- rhombohedral YBi3O6 (space group R3): SCAN V/N 17.0 Å3/atom
- hexagonal Pt2As (space group P6_3/mmc): DFT (r2SCAN) V/N 17.1 Å3/atom
- rhombohedral CaY8PtTe8 (space group R-3): r2SCAN+rVV10 V/N 29.2 Å3/atom
- α-strontium hydrogen phosphate: hybrid DFT (HSE06) V/N 12.5 Å3/atom
- trigonal Ga4Al2SbAs5 (space group P3m1): r2SCAN+rVV10 V/N 23.5 Å3/atom
- stannite-type Cu2HgGeS4: DFT (r2SCAN) V/N 19.9 Å3/atom; vs measured: volume = 19.84 Å³/atom (diffraction)
- orthorhombic GaTi2Sn8TaO16 (space group C222): r2SCAN+U V/N 15.6 Å3/atom
- MoO3 (space group P2/c): r2SCAN+U V/N 13.5 Å3/atom; vs measured: MoO3 (Pnma): volume = 12.69 Å³/atom (diffraction)
- Ir2Pt3 (space group R-3m): DFT (r2SCAN) V/N 14.9 Å3/atom
- orthorhombic SrCaNi (space group Cmcm): BEEF-vdW V/N 32.6 Å3/atom
- hexagonal Hf5GaSb3 (space group P6_3/mcm): DFT (r2SCAN) V/N 20.4 Å3/atom
- monoclinic scandium(III) telluride (space group P2/m): r2SCAN+rVV10 V/N 29.8 Å3/atom; vs measured: Sc2Te3 (Fddd): volume = 29.41 Å³/atom (298 K, diffraction)
- rhombohedral CaIn2Te4 (space group R-3m): r2SCAN+rVV10 V/N 36.4 Å3/atom
- orthorhombic RaHfN2 (space group Pna2_1): DFT (r2SCAN) V/N 20.7 Å3/atom
- triclinic Cu2InAlSe3S (space group P1): DFT (r2SCAN) V/N 22.1 Å3/atom
- SrTa2O6 (space group Pnma): DFT (r2SCAN) V/N 13.2 Å3/atom; vs measured: volume = 13.12 Å³/atom (diffraction)